First-principles data

LuGaB₂O₆ in R3̄ was studied in DFT (LDA) (remark: doubtful: it includes the strain energy of another functional's geometry), where its E_f equals -2.92 eV/atom.
Within DFT (r2SCAN), PbAs in C2/m (remark: doubtful: it includes the strain energy of another functional's geometry) is found to have an E_f of -0.03 eV/atom.
Within BEEF-vdW, Pu₄LaCo₃ in I4/mcm (remark: doubtful) is found to have an E_f of -0.05 eV/atom.
Within hybrid DFT (HSE06), NaAc2RuSe6 in Fm-3m (remark: not the ground state; doubtful: it includes the strain energy of another functional's geometry) is found to have an E_f of -1.09 eV/atom.
Hf₂Ti₃Fe in R3̄m was studied in MACE-MPA-0 (machine-learned potential), where its E_f equals -0.08 eV/atom.
Within r²SCAN+D3(BJ), Sr₂SeI₂ in P3̄m1 is found to have an E_f of -2.27 eV/atom.
InAl4N2P3 in I-4m2 was studied in DFT (r2SCAN), where its E_f equals -0.70 eV/atom.
UPdAs₂ in P4/nmm was studied in hybrid DFT (HSE06) (remark: doubtful: it includes the strain energy of another functional's geometry), where its E_f equals -1.00 eV/atom.
YbCoIn₂ in Cmcm was studied in hybrid DFT (HSE06) (remark: doubtful: it includes the strain energy of another functional's geometry), where its E_f equals -0.02 eV/atom.
Mg₂RuPdZn in Imm2 was studied in DFT (r2SCAN), where its E_f equals -0.17 eV/atom.
Within PET-OMat-S (machine-learned potential), PbSnSeTe in P4mm is found to have an E_f of -0.41 eV/atom.
Within hybrid DFT (HSE06), LiGa₃As₂Se₂ in P4̄m2 is found to have an E_f of -0.74 eV/atom.
Zr₃VIn₂C₂ in P3m1 was studied in DFT-PBEsol, where its E_f equals -0.65 eV/atom.
Zr₂Ni₇ in C2/m was studied in DFT-PBEsol, where its E_f equals -0.46 eV/atom. As measured, it has a formation enthalpy of -365.4 kJ/mol (298 K, direct synthesis calorimetry).
Within PET-OMat-S (machine-learned potential), IrRuZnGa in F4̄3m is found to have an E_f of -0.21 eV/atom.
ZnSc₂HfO₆ in P6̄m2 was studied in hybrid DFT (HSE06) (remark: doubtful: it includes the strain energy of another functional's geometry), where its E_f equals -3.05 eV/atom.